DFT results

crystal & space group & system & experiment & functional & remark & mean electron effective mass [electron masses] \\
\hline
ordered Ge$_{0.25}$Si$_{0.75}$O$_{2}$ & No. 5 & - & - & PBE+rVV10L+U & - & 0.59 \\
Al2AsSb & P3m1 & - & - & WC & doubtful: the gap is so narrow that the bands may be inverted & 0.10 \\
In$_{5}$Cl$_{9}$ & No. 167 & at 1.5 GPa & - & PBEsol & - & 0.61 \\
GaIn$_{2}$BiO$_{6}$ & No. 146 & - & - & PBEsol & - & 0.57 \\
InAl$_{2}$N$_{3}$ & No. 164 & -2% biaxial strain in the (0001) plane & - & PBEsol+D3 & - & 0.37 \\
ZnPbNCl & No. 156 & -3% biaxial strain in the (0001) plane & - & LDA & - & 0.29 \\
NaAsNCl & R3m & - & - & PBEsol & - & 0.53 \\
zinc-blende GaN & F-43m & at 3 GPa & GaN (zincblende, F-43m) at ambient pressure: electron mass = 0.15 m_e & WC & - & 0.16 \\
KSrHfBiO6 & F-43m & - & - & LDA & doubtful & 0.36 \\
cubic TiSrO$_{3}$ & - & - & electron mass = 1.8 mₑ (roughly, a density-of-states mass, at light doping, below 9 K, from the electronic specific heat, on Nb-doped single crystals) & AM05 & - & 0.54 \\
ordered Ge$_{1.5}$Si$_{1.5}$N$_{4}$ & No. 159 & +1% biaxial strain in the (0001) plane & - & PBEsol & - & 0.36 \\
chalcopyrite MgGeAs$_{2}$ & - & - & - & MS2 & - & 0.11 \\
SnPtS4 & P-3m1 & - & - & rVV10 & - & 0.40 \\
perovskite SnCdO$_{3}$ & - & - & - & GLLB-SC & - & 0.22 \\
ordered Sn$_{0.2}$Si$_{0.8}$C & No. 156 & +2.25% shear strain between [1-100] and [11-20] & - & r2SCAN & - & 0.34 \\
ordered K$_{0.5}$Li$_{0.5}$NbO$_{3}$ & No. 5 & +0.8% biaxial strain in the (001) plane & - & rSCAN & doubtful & 4.37 \\
ordered InP$_{0.2}$As$_{0.8}$ & No. 160 & - & - & r²SCAN+D3(BJ) & doubtful: the gap is so narrow that the bands may be inverted & 0.02 \\
WMoSe4 & - & sheet, +3% biaxial strain in its plane & - & r2SCAN & - & 0.36 \\
ordered W$_{0.25}$Mo$_{0.75}$SSe & No. 8 & +3% uniaxial strain along [001] & - & GFN1-xTB (tight binding) & - & 0.86 \\
ordered CdS$_{0.8}$Se$_{0.2}$ & No. 8 & +3% biaxial strain in the (010) plane & - & PBEsol & - & 0.09 \\
cubic CaTiO3 & Pm-3m & - & - & r2SCAN & - & 0.58 \\
InTeI & No. 14 & - & - & optB88-vdW & - & 1.35 \\
ScPb2SbO6 & P4/mmm & - & - & optB88-vdW & - & 0.30 \\
ordered Ga$_{0.5}$Al$_{0.5}$As$_{0.25}$Sb$_{0.75}$ & No. 160 & -1.5% uniaxial strain along [0001] & - & r2SCAN & - & 0.17 \\
Bi$_{2}$Ba$_{2}$Se$_{5}$ & No. 164 & - & - & LDA (VWN) & - & 0.21 \\
Cd$_{5}$PbSe$_{6}$ & No. 156 & - & - & PBE & - & 0.16 \\
TiHfO4 & Cmmm & -1.6% biaxial strain in the (001) plane & - & LDA & doubtful & 0.93 \\
As3N5 & Imm2 & - & - & PBEsol+D3(BJ) & - & 0.27 \\
ThGeO4 & I41/a & -0.75% biaxial strain in the (001) plane & - & PBEsol & - & 0.57 \\
SnMg$_{6}$O$_{7}$ & No. 166 & - & - & PBEsol & - & 0.76 \\
Hf3SnO8 & P-4m2 & at 6 GPa & - & PBEsol & - & 0.44 \\
TaTiLaO$_{6}$ & No. 33 & -1.5% biaxial strain in the (001) plane & - & PBE & doubtful & 1.82 \\